Calculated properties

Calculations on CoCr5O9 (space group P-1) with r2SCANh yield a V/N of 9.4 A^3/atom.
With DFT (PBE), we obtain for Ba(BF4)F (space group Pmn2_1) a V/N of 14.3 A^3/atom.
Calculations on Li3SmTl4 (space group P4/mmm) with DFT (r2SCAN) yield a V/N of 22.9 A^3/atom.
Calculations on SnWO4 (space group P3_121) with DFT (PBE) yield a V/N of 22.9 A^3/atom. Experiment gives SnWO4 (Pnna) a volume of 13.65 Å³/atom (diffraction).
With DFT (r2SCAN), we obtain for Na2BeSi (space group Cmcm) a V/N of 20.7 A^3/atom.
Calculations on Mn6Fe6Si5 (space group I4/mmm) with DFT (PBE) yield a V/N of 12.0 A^3/atom.
With r2SCAN+U, we obtain for NiTcO3 (space group R-3) a V/N of 10.7 A^3/atom.
With DFT (r2SCAN), we obtain for Ca2ZrF8 (space group I-42m) a V/N of 13.8 A^3/atom.
Calculations on KFeF4 (space group I4_1/a) with r2SCAN+U yield a V/N of 15.7 A^3/atom. In the lab, KFeF4 (Pmn21) shows a volume of 15.11 Å³/atom (diffraction).
Calculations on Ir2MnSb (space group I4/mmm) with DFT (r2SCAN) yield a V/N of 15.5 A^3/atom.
With DFT (r2SCAN), we obtain for GdTa2Ge2 (space group P4/mmm) a V/N of 19.6 A^3/atom.
Calculations on Nb3SeCl7 (space group P3m1) with r2SCAN+rVV10 yield a V/N of 22.9 A^3/atom.
Calculations on Hf3Co2CuSn3 (space group P3m1) with DFT (r2SCAN) yield a V/N of 19.0 A^3/atom.
Calculations on NaBaBi (space group P-62m) with r2SCAN+rVV10 yield a V/N of 36.5 A^3/atom. In experiments on it, the volume is 36.16 Å³/atom (diffraction).
Calculations on Ca3YSb3 (space group R3c) with r2SCAN+rVV10 yield a V/N of 29.4 A^3/atom.
Calculations on MgPt2Zn (space group P4/mmm) with DFT (r2SCAN) yield a V/N of 14.8 A^3/atom.
Calculations on KNd2NiO5 (space group P21/c) with r2SCAN+U yield a V/N of 14.2 A^3/atom.
With r2SCAN+rVV10, we obtain for BaPb2IF5 (space group P4/nmm) a V/N of 19.8 A^3/atom.
Calculations on Ba3SiO5 (space group I4/mcm) with DFT (r2SCAN) yield a V/N of 16.7 A^3/atom. As measured, it has a volume of 16.62 Å³/atom (diffraction).
Calculations on KPbNbTcO6 (space group P4mm) with r2SCAN+rVV10 yield a V/N of 12.6 A^3/atom.
With DFT (PBE), we obtain for Sc2Zr5O13 (space group P1) a V/N of 11.7 A^3/atom.
With r2SCAN+rVV10, we obtain for ellisite (Tl3AsS3) (space group R3m) a V/N of 26.9 A^3/atom. In the lab, it shows a volume of 26.41 Å³/atom (diffraction).
With DFT (r2SCAN), we obtain for MgRh2Tl (space group I4/mmm) a V/N of 16.1 A^3/atom.
Calculations on Li5Ni3O8 (space group P2/m) with DFT (r2SCAN) yield a V/N of 7.9 A^3/atom.
With DFT (r2SCAN), we obtain for Zn2B2O5 (space group C2) (no spin) a V/N of 13.3 A^3/atom.
Calculations on Ba6Ni5O16 (space group Cm) with r2SCAN+U yield a V/N of 14.6 A^3/atom.
With r2SCAN+rVV10, we obtain for PaOF3 (space group Cmcm) a V/N of 14.9 A^3/atom.
Calculations on NpPtGa (space group P2_13) with DFT (r2SCAN) yield a V/N of 22.8 A^3/atom.
With DFT (r2SCAN), we obtain for Ca2TiReO6 (space group C2/m) a V/N of 11.5 A^3/atom.
Calculations on Co2GaAl4 (space group Amm2) with DFT (r2SCAN) yield a V/N of 13.5 A^3/atom.
Calculations on BiInS3 (space group Pnma) with DFT (PBE) yield a V/N of 25.3 A^3/atom.
Calculations on CsAg3S2 (space group P-3m1) with r2SCAN+rVV10 yield a V/N of 29.0 A^3/atom. In experiments on CsAg3S2 (C2/m), the volume is 24.09 Å³/atom (diffraction).